First-principles data

According to r2SCAN+D3(BJ), the (0001) surface of hexagonal Au₂In₃ (space group P6₃/mmc, No. 194) (19.9 Å thin film) has a calculated band gap of 0.0 eV.

At the r2SCAN meta-GGA level, monoclinic Ni₂AuAgSn₄ (space group C2/m, No. 12) shows a lattice constant a of 12.89 Å, a lattice constant b of 4.108 Å, a lattice constant c of 7.106 Å, a density of 9.483 g/cm³, a mean distance to the nearest neighbour of 2.632 Å and a β of the conventional cell of 123.4 °.

At the DFT-LDA level, the (001) surface of orthorhombic Sr₂Pb (space group Pnma, No. 62) (15.1 Å thin film) shows a work function of 1.8 eV.

When MgNi2Sb (Fm-3m) is measured, the volume is 13.84 Å³/atom (diffraction). At the MACE-MPA-0 (machine-learned potential) level, cubic MgNi₂Sb (space group Fm3̄m, No. 225) shows a volume of 15 Å³/atom.

According to SG4, a Pt substitutional on Au in A15 Ta₃Au (substituted fraction x = 1/8) (remark: doubtful: it includes the strain energy of another functional's geometry) has a substitution energy of -1.4 eV.

At the HSE06 hybrid DFT level, the (100) surface of Zr4CoNi (space group I422) (12.7 Å film) shows a calculated band gap of 0.0 eV.

At the PBEsol+U level, the (101) surface of La2Ni2O5 (space group P42/m) (8.3 Å film) shows an electron affinity of 3.2 eV.

At the r2SCAN meta-GGA level, the (001) surface of orthorhombic CrCoP (space group Pnma, No. 62) (13.1 Å thin film) (remark: doubtful) shows a calculated band gap of 0.0 eV.

According to MS1, Zr substituting for Ti (site 3 of 3) in HfTi3Al2C2 (space group P3m1) (1 in 12) has a density of states within about 0.4 eV of the Fermi level of 0.359 states/eV per atom.

At the r2SCAN+SOC level, tetragonal Mg₄La₅Al (space group P4/mmm, No. 123) (remark: doubtful: it includes the strain energy of another functional's geometry) shows a formation energy of -0.2 eV/atom.

As measured, CoPt3 (Pm-3m) has a saturation moment per atom of 0.7 μB. At the optB88-vdW level, cubic CoPt₃ (space group Pm3̄m, No. 221) shows a net magnetic moment of 0.7 μB/atom.

At the r2SCAN meta-GGA level, the (110) surface of Ag9Cu (space group P4/m) (13.5 Å film) shows a surface energy of 1.1 J/m2.

At the HSE06 hybrid DFT level, the (010) surface of monoclinic CaMnF₆ (space group C2/m, No. 12) (11.4 Å thin film) shows an electron affinity of 5.7 eV.

According to r2SCAN meta-GGA, the (100) surface of monoclinic Be₂HgZn₃S₆ (space group C2, No. 5) (11.1 Å thin film) has an electron affinity of 3.7 eV.

According to r2SCAN+rVV10, the (101̄0) surface of hexagonal ZrCoC (space group P6̄2m, No. 189) (10.3 Å thin film) has a surface energy of 2.6 J/m2.

At the DFT (PBEsol) level, hexagonal HfNiAl (space group P6̄2m, No. 189) shows a volume of 15 Å³/atom.

At the vdW-DF-cx level, orthorhombic TiMn₇In (space group Imm2, No. 44) (remark: doubtful) shows a net magnetic moment of 0.4 μB/atom.

According to DFT (PBEsol), a neutral Ni-site vacancy (site 2 of 3) in orthorhombic Mn₂Ni₅Ge (space group Pbam, No. 55) (calculated in a cell of 32 atoms) has a mean outward shift of the defect site's first shell of neighbours of -0.026 Å and a largest shift of a host atom of 0.150 Å.

At the rVV10 level, monoclinic Hf₅S₇Se₃ (space group Cm, No. 8) (remark: doubtful) shows a mean electron effective mass of 0.58 m_e.

According to vdW-DF2, the (11-20) surface of PbSnTe2 (space group R3m) (8.8 Å film) has an ionization energy of 4.9 eV.

According to DFT (PBEsol), the (010) surface of Au3Cu2In (space group Cmmm) (6.5 Å film) has a calculated band gap of 0.0 eV.

According to HSE06 hybrid DFT, monoclinic In₅Al₃Sb₈ (space group Cm, No. 8) has a calculated widest gap near the Fermi level of 0.862 eV and a calculated gap between filled and empty levels of 0.862 eV.

According to DFT (PBEsol), the (10-10) surface of Ra2SrPo3 (space group P-3m1) (8.7 Å film) has a calculated band gap of 1.1 eV.

According to r2SCAN meta-GGA, a neutral Cs-site vacancy in orthorhombic CsGaBr₄ (space group Pnma, No. 62) (calculated in a cell of 24 atoms) (remark: doubtful) has a net spin moment of the cell of 0.340 μB and a largest spin moment on one atom of 0.105 μB.

At the PBEsol+D3(BJ) level, the (100) surface of tetragonal SrTe₃ (space group P4̄2₁m, No. 113) (7.8 Å thin film) shows an ionization energy of 5.3 eV.

According to r2SCAN meta-GGA, orthorhombic Ta₅NbW₆ (space group Immm, No. 71) has a formation energy of -0.1 eV/atom.

According to rVV10, a P substitutional on S (site 2 of 3) in trigonal Ga₆Al₂Se₅S₃ (space group P3m1, No. 156) (substituted fraction x = 1/9) (remark: doubtful) has a substitution energy of 1.8 eV.

According to DFT-LDA, a neutral I-site vacancy in a sheet of CuI (calculated in a cell of 36 atoms) has a work function of 5.2 eV.

According to r2SCAN+rVV10, monoclinic FeOs₂RuAl₈ (space group Pm, No. 6) has a density of states within about 0.4 eV of the Fermi level of 0.284 states/eV per atom, a spin polarisation near the Fermi level of 16.33 % and a largest spin moment on one atom of 1.632 μB.

According to PET-MAD-S 1.6 (machine-learned potential), BaAg2Ga3 (space group P6/mmm) has an elastic constant C44 of 25.50 GPa, a Poisson's ratio (Hill average) of 0.306, a longitudinal speed of sound in a polycrystal of 3.589 km/s, a transverse speed of sound in a polycrystal of 1.898 km/s and an elastic Debye temperature of 227.1 K.

At the HSE06 hybrid DFT level, the (100) surface of tetragonal Co₂PtPd (space group P4/nmm, No. 129) (4.0 Å thin film) shows a density of states within about 0.2 eV of the Fermi level of 0.253 states/eV per atom, a spin polarisation near the Fermi level of -4.74 % and a largest spin moment on one atom of 2.450 μB.

According to DFT-LDA, a neutral C interstitial in tetragonal Pd₆CuGa (space group P4/mmm, No. 123) (calculated in a cell of 32 atoms) has a density of states within about 0.4 eV of the Fermi level of 0.845 states/eV per atom.